DFT results

With r²SCAN, we obtain for GaOSc3 (space group Pm-3m) an a-axis length of 4.337 angstrom, a ρ_calc of 4.492 g/cc and a mean NN distance of 2.348 angstrom. With r²SCAN, we obtain for ordered PbSe0.6Te0.4 (space group Immm) (under 1 GPa pressure) an a-axis length of 4.438 angstrom, a b lattice parameter of 6.297 angstrom, a lattice parameter c of 22.18 angstrom, a ρ_calc of 8.186 g/cc, a mean NN distance of 3.097 angstrom and a shortest Se–neighbor distance in the first coordination shell of 3.052 angstrom. Calculations on CrIrTe (space group Cmcm) with r2SCAN+D3(BJ) yield an a-axis length of 3.765 angstrom, a b lattice parameter of 16.52 angstrom, a lattice parameter c of 3.841 angstrom, a ρ_calc of 10.34 g/cc and a mean NN distance of 2.483 angstrom. Calculations on AuPd3W2 (space group Pmm2) with r²SCAN yield an a-axis length of 2.769 angstrom, a b lattice parameter of 3.999 angstrom, a lattice parameter c of 8.245 angstrom, a ρ_calc of 16.07 g/cc, a mean NN distance of 2.704 angstrom and a shortest Pd–neighbor distance in the first coordination shell of 2.688 angstrom. Calculations on YLuV2Se8 (space group I-4) with r²SCAN yield an a-axis length of 6.391 angstrom, a lattice parameter c of 14.55 angstrom, a ρ_calc of 5.574 g/cc, a mean NN distance of 2.398 angstrom, a shortest V–neighbor distance in the first coordination shell of 2.291 angstrom and a distance from vanadium to the furthest atom in its first coordination sphere of 2.296 angstrom. Calculations on Cd4S3SeTe2Zn2 (space group C2) ((001) in-plane biaxial strain of -4.5%) with HSE06 yield an a-axis length of 5.723 angstrom, a b lattice parameter of 17.22 angstrom, a lattice parameter c of 6.322 angstrom, a ρ_calc of 5.389 g/cc, a mean NN distance of 2.507 angstrom and a shortest Se–neighbor distance in the first coordination shell of 2.491 angstrom. With r²SCAN, we obtain for Ga3AlN4 (space group P3m1) (-2.4% biaxial strain in the (0001) plane) an a-axis length of 3.091 angstrom, a lattice parameter c of 10.41 angstrom, a ρ_calc of 5.632 g/cc, a mean NN distance of 1.902 angstrom, a shortest Al–neighbor distance in the first coordination shell of 1.882 angstrom and a distance from aluminum to the furthest atom in its first coordination sphere of 1.884 angstrom. Calculations on Ga3GeCN3 (space group Pm) (at 3 GPa) with r²SCAN yield an a-axis length of 5.190 angstrom, a b lattice parameter of 3.179 angstrom, a lattice parameter c of 5.503 angstrom, a ρ_calc of 6.142 g/cc, a mean NN distance of 1.923 angstrom and a shortest N–neighbor distance in the first coordination shell of 1.895 angstrom. In experiments on CuO3Sr2 (Immm), a = 12.709, b = 3.914, c = 3.499 Å (orthorhombic, linear Cu-O chains, powder X-ray diffraction, on the paper's own axes). With r²SCAN, we obtain for CuO3Sr2 (space group Immm) an a-axis length of 3.510 angstrom, a b lattice parameter of 3.929 angstrom, a lattice parameter c of 12.59 angstrom, a ρ_calc of 5.487 g/cc, a mean NN distance of 2.133 angstrom and a shortest O–neighbor distance in the first coordination shell of 1.939 angstrom. Experiment gives BrO3Tl (R3m) a = 6.149, c = 8.049 Å (KBrO3 type). Calculations on BrO3Tl (space group R3m) with r²SCAN yield an a-axis length of 6.137 angstrom, a ρ_calc of 6.209 g/cc, a mean NN distance of 1.921 angstrom and an average distance d_avg from Br to the 3 nearest atoms of 1.667 angstrom. Calculations on AlB2GaN4 (space group Amm2) ((001) in-plane biaxial strain of +1.6%) with r²SCAN yield an a-axis length of 2.858 angstrom, a b lattice parameter of 5.711 angstrom, a lattice parameter c of 8.255 angstrom, a ρ_calc of 4.298 g/cc, a mean NN distance of 1.709 angstrom and a shortest Al–neighbor distance in the first coordination shell of 1.852 angstrom. With r²SCAN, we obtain for Cu3Hg2Pd (space group P-3m1) an a-axis length of 4.383 angstrom, a lattice parameter c of 5.426 angstrom, a ρ_calc of 12.85 g/cc and a mean NN distance of 2.656 angstrom. With r2SCAN+D3(BJ), we obtain for Se4Sn2Te2Zr (space group P3m1) an a-axis length of 3.887 angstrom, a lattice parameter c of 19.21 angstrom, a ρ_calc of 5.944 g/cc, a mean NN distance of 2.760 angstrom, a shortest Se–neighbor distance in the first coordination shell of 2.685 angstrom and a distance from selenium to the furthest atom in its first coordination sphere of 2.733 angstrom. Calculations on Br2I4NaRb2Rh (space group C2/m) with r²SCAN yield an a-axis length of 13.43 angstrom, a b lattice parameter of 7.926 angstrom, a lattice parameter c of 7.311 angstrom, a ρ_calc of 4.161 g/cc, a mean NN distance of 2.817 angstrom and a β (conventional cell) of 98.64 deg. With r²SCAN, we obtain for CCoCuLa2 (space group P4/mmm) an a-axis length of 5.311 angstrom, a lattice parameter c of 3.598 angstrom, a ρ_calc of 6.746 g/cc and a mean NN distance of 2.423 angstrom. With HSE06+D3, we obtain for F (space group Fmmm) (under 1 GPa pressure) (remark: doubtful: two programs disagree under rVV10) an a-axis length of 3.138 angstrom, a b lattice parameter of 5.107 angstrom, a lattice parameter c of 7.141 angstrom, a mean NN distance of 1.388 angstrom, a shortest F–neighbor distance in the first coordination shell of 1.388 angstrom and a distance from fluorine to the furthest atom in its first coordination sphere of 1.388 angstrom.